Compound  Symmetry  System  Functional  Result  experiment
Cu2ZnTi2Ta2O12  P222  -  r²SCAN+U  K_0 225 GPa  -
LuTaP2  No. 194  temperature: 300  Boltzmann equation in r²SCAN  average phonon linewidth-to-frequency ratio at room temperature from the Boltzmann transport equation with r2SCAN 0.17 %; fraction of the phonon thermal conductivity carried by interband tunneling at room temperature (r2SCAN BTE) 0.15 %  -
ordered Hf0.5Ti0.5N  No. 194  -  DFT (r2SCAN)  V/N 10.5 A^3/atom  -
Ti5Ge2N8  No. 65  -  DFT (r2SCAN)  width of the spectral range with hyperbolic behavior 0.15 eV; chroma 10; CIELAB lightness 62; color coordinate a* 8; b* component in CIE L*a*b* color space 7; plasma energy (minimum over polarisation directions) 1.89 eV  -
NaAlGe5  No. 1  -  r²SCAN+rVV10  V/N 22.6 A^3/atom  -
Zr7TiNb8O24N8  P1  -  hybrid DFT (HSE06)  V/N 10.7 A^3/atom  -
La4O5Te  I-4m2  -  DFT (r2SCAN)  shear modulus 39 GPa; modulus of elasticity in tension 102 GPa  -
Ti2O3  No. 71  gap: own, wavelength: 380, thickness: 30  r²SCAN+U  computed absorption onset relative to the band gap 0.52 eV; computed E_P at the smallest direct gap 0.00 eV; optical constant n at 380 nm 2.76; birefringence value (Δn) at λ = 380 nm 0.542  -
Pb2MgMoO6  No. 225  -  r²SCAN+U  computed E_gap 2.04 eV  -
CaMg6Zn3  P63mc  -  DFT (r2SCAN)  net magnetic moment μ 0.00 μB per atom  -
PbZrO3  No. 55  -  r²SCANh, of the electrons alone, at long wavelengths  refraction index 2.306; birefringence Δn 0.049  refractive index 2.16 (at 589 nm, least principal value)
ZnBe15O16  No. 115  -  hybrid DFT (HSE06)  computed min. direct gap 4.94 eV  -
CrB-type YGe  Cmcm  spin-orbit: if heavy  DFT (r2SCAN)  logarithmic moment ω_log of the Eliashberg spectral function at the r2SCAN level, after any spin-orbit correction 16.2 meV; electron–phonon coupling constant times mean square phonon energy (r2SCAN, including any spin–orbit correction) 102 meV²  -
CsIr3Te8  No. 2  no spin  DFT (r2SCAN)  computed E_gap 0.00 eV  -
NdBN3H3  No. 176  -  r²SCAN+rVV10  mass density 3.90 g/cm^3; energy relative to the most stable decomposition products 36 meV per atom  -
spinel CaY2S4  -  -  Meep, on r²SCAN with the gap of HSE06  ER of the wire-grid polarizer (WGP) at 193 nm 34.4 dB; WGP transmittance at 193 nm 25 %  -
DyRe2  P63/mmc  -  DFT (r2SCAN)  mass density 16.04 g/cm^3; energy relative to the most stable decomposition products -197 meV per atom; DOS at E_F 0.72 per eV per atom  -
(10-12) YTiTaO6 surface  No. 143  -  DFT (r2SCAN)  E_surf 1.17 J/m²  -
YWN3  No. 62  -  DFT (r2SCAN)  K_0 141 GPa  -
ordered Sr0.25Ca0.75Si2  No. 164  -  DFT (r2SCAN)  logarithmic moment ω_log of the Eliashberg spectral function at the r2SCAN level 21.5 meV; λ⟨ω²⟩ (r2SCAN) 184 meV²  -
NiRhBe6  No. 225  -  DFT (r2SCAN)  shear modulus 78 GPa; modulus of elasticity in tension 202 GPa  -
eakerite (Ca2Al2SnSi6O18(OH)2·2H2O)  -  -  hybrid DFT (HSE06)  computed min. direct gap 6.55 eV; computed E_g (with SOC) 6.42 eV  -
WSb6O12  R-3  -  DFT (r2SCAN)  K_0 22 GPa  -
NiV2O6  C2/m  -  DFT (r2SCAN)  V/N 11.1 A^3/atom  NiV2O6 (P-1): volume 10.88 Å³/atom (diffraction)